Simulation summary

When the (321) Au1 Nb6 Pd1 surface in Pm-3 is calculated with r2SCAN, the vacuum work function is 3.93 eV.

When the (100) Ca1 S4 Sc2 surface in Pnma is calculated with the study of adsorption in HSE06 (starting from r2SCAN's structures), the adsorption energy E_ads of CO calculated with the HSE06 hybrid functional is -0.41 eV.

When B1 Co15 Ge14 in P1 is calculated with a learned potential, on a structure that the potential relaxed and DFT didn't, the MLIP-relaxed volume (no DFT relaxation) is 13.30 A^3/atom, the ΔEf with both energy and relaxation from an ML potential instead of DFT is -0.175 eV atom⁻¹ and the ΔE_MLIP vs. competing phases (MLIP-relaxed, not DFT-relaxed) is 59 meV per atom.

When NaV8S10 in Pmm2 is calculated with r2SCAN (remark: the magnetic order is undecided), the net spin moment is 0.00 μ_B/atom.

When Ge1 Pd3 Pt3 Sb2 in P-62m is calculated with LDA, the atomic volume is 16.3 A^3/atom.

When the (100) surface of HgZnSi2As4 in I-4 is calculated with r2SCAN, the VBM depth below vacuum is 5.16 eV.

When RbAu(OH)4 in Amm2 is calculated with r2SCAN, the density is 4.90 g/cm³, the energy above the convex hull of competing phases is -39 meV per atom and the E_coh is 3.51 eV atom⁻¹.

We ran r2SCAN+rVV10 on Cl38 F1 H1 K8 Pb1 Sn7 Sr8 in P1 and found that its calculated energy gap is 3.45 eV.

We ran r2SCAN on Fe5 Ga3 in Cmmm and found that its net spin moment is 1.63 μ_B/atom.

We ran r2SCAN on Pd8 Te1 in I4/mmm and found that its density is 11.60 g/cm³, its energy above the convex hull of competing phases is 12 meV per atom, its E_coh is 4.02 eV atom⁻¹ and its density of states at the Fermi level is 0.99 per eV per atom.

When Sr(NO3)2 in Pa-3 is calculated with r2SCAN+rVV10, the atomic volume is 12.7 A^3/atom. Measurements on it find a volume of 13.09 Å³/atom (diffraction).

We ran r2SCAN on the (10-11) Eu2 Pd6 Si1 surface in R-3m and found that its vacuum work function is 3.82 eV.